First-principles data

Ca3Al2Hf2SiO12 (I-42d) was studied in PBEsol ΔSCF, scaled to measurement, where its estimated energy of Ce³⁺'s lowest 4f-5d absorption equals 2.93 eV.
Within r2SCAN+U ΔSCF, scaled to measurement, monoclinic Al<sub>2</sub>Lu<sub>4</sub>O<sub>9</sub> is found to have an estimated energy of Ce³⁺'s lowest 4f-5d absorption of 3.11 eV.